{"formula": "Rb₂Ca₂AsSb", "sg": "P4mm, no. 99", "case": "Eu_Rb center (next to 4 As, 4 Ca, 4 Rb and 2 Sb), (001)-oriented, in-plane biaxial strain of +1.5%, 1 of 8 sites doped", "xc": "DFT-PBEsol", "c [Å]": 7.933, "mean distance between the dopant and its 14 nearest neighbours [Å]": 4.065, "volume change per atom [%]": -1.583}
{"formula": "TiO2", "sg": "P6222", "case": "Br substituting for O, 5.56% Br", "xc": "DFT (r2SCAN)", "c [Å]": 6.237, "mean distance between the dopant and its 2 nearest neighbours [Å]": 2.504, "volume change per atom [%]": 0.443}
{"formula": "LiFeP", "sg": "P4/nmm", "expt.": "a = 3.692, c = 6.031 Å (powder X-ray diffraction)", "xc": "DFT-PBEsol", "remark": "doubtful", "c [Å]": 5.867}
{"formula": "lithium chloride", "sg": "R3̄m, no. 166", "case": "S_Cl center, 12.5% S doping, +1% biaxial strain in the (111) plane", "xc": "DFT-PBEsol", "remark": "doubtful", "c [Å]": 8.649, "volume change per atom [%]": -0.888}
{"formula": "O1-cobalt(IV) oxide", "expt.": "a = 2.82, c = 4.238 Å (X-ray powder diffraction)", "xc": "PBE+D3(BJ)", "remark": "doubtful: the pseudopotential, basis or grid may have caused an error", "c [Å]": 4.347, "calculated density [g/cm³]": 5.063, "average interlayer spacing [Å]": 4.347}
{"formula": "ordered Hf₀.₂₅Ti₀.₇₅O₂", "sg": "P4̄m2, no. 115", "xc": "DFT-PBE", "remark": "doubtful", "c [Å]": 10.52}
{"formula": "BiSb₃SeTe₅", "sg": "Cm, no. 8", "case": "P_Te center (site 2 of 5), on 1 of 15 sublattice sites", "xc": "PBE+D3(BJ)", "remark": "doubtful", "c [Å]": 19.88}
{"formula": "ZnSnO3", "sg": "C2/m", "case": "Ga substituting for Sn, 25% Ga", "xc": "DFT-PBE", "remark": "doubtful", "c [Å]": 8.325}
{"formula": "KBi₂", "sg": "I4₁/amd, no. 141", "case": "Sr_K center, 6.25% Sr doping, +3.6% biaxial strain in the (001) plane", "xc": "DFT-PBEsol", "remark": "doubtful: the k-mesh, or the interpolation on it, may be too coarse", "c [Å]": 9.065, "mean distance between the dopant and its 16 nearest neighbours [Å]": 3.990, "volume change per atom [%]": 0.712}
{"formula": "GaBNP", "sg": "P-6m2", "case": "O substituting for N, 11.1% O", "xc": "PBE+D3(BJ)", "remark": "doubtful", "c [Å]": 6.473, "volume change per atom [%]": -2.849}
{"formula": "LiC", "sg": "Immm, no. 71", "case": "Ca_Li center, on 1 of 16 sublattice sites", "xc": "DFT-PBEsol", "remark": "doubtful", "c [Å]": 5.499}
{"formula": "Be3Ga", "sg": "P-6m2", "xc": "DFT-PBEsol", "c [Å]": 8.447}
{"formula": "diantimony tritelluride", "sg": "C2/m, no. 12", "xc": "PBE+D3(BJ)", "remark": "doubtful", "c [Å]": 10.44}
{"formula": "L11 CoPt", "case": "Zn_Co center, x_Zn = 25%", "xc": "DFT-PBEsol", "remark": "doubtful", "c [Å]": 12.82}
{"formula": "ordered Si₁.₅Ge₀.₅C", "sg": "I4̄m2, no. 119", "case": "N_C center, on 1 of 10 sublattice sites", "xc": "DFT-PBE", "c [Å]": 15.15, "mean distance between the dopant and its 4 nearest neighbours [Å]": 1.935, "volume change per atom [%]": -0.713}
{"formula": "InAl₄GaAs₆", "sg": "P3m1, no. 156", "xc": "DFT-PBEsol", "remark": "doubtful", "c [Å]": 20.02}